First-principles data

In3Ga3S3Te2Se [P31m] | HSE06+D3(BJ) | volume 26.1 Å³ per atom
Y2ZnIn [No. 225], +1.5% biaxial strain in the (110) plane | r²SCAN+SOC | volume 25.2 Å³ per atom
BeZn3SeTe3 [No. 38] | PBEsol | volume 25.0 Å³ per atom
LaAu2Sn2 [No. 11] | HSE06 | volume 24.4 Å³ per atom
Cd2SeTe [No. 160], +2% uniaxial strain along [0001] | PBEsol | volume 31.5 Å³ per atom
Ta3As [No. 223] | BEEF-vdW | volume 17.2 Å³ per atom [experiment: Ta3As (C2/c): volume 17.00 Å³/atom (diffraction)]
NaLiAg2HfS4 [P-42m], -2% biaxial strain in the (001) plane | r²SCAN | volume 24.1 Å³ per atom
NiCu [No. 166] | PBEsol | volume 10.8 Å³ per atom
SnGeSi2O8 [No. 10] | PBEsol | volume 9.3 Å³ per atom
Ti6N [No. 162] | LDA | volume 14.5 Å³ per atom
Ir3Sn2Pb [No. 155] | HSE12 | volume 19.6 Å³ per atom
Ge5Se4Te [No. 139] | HSE06 | volume 23.1 Å³ per atom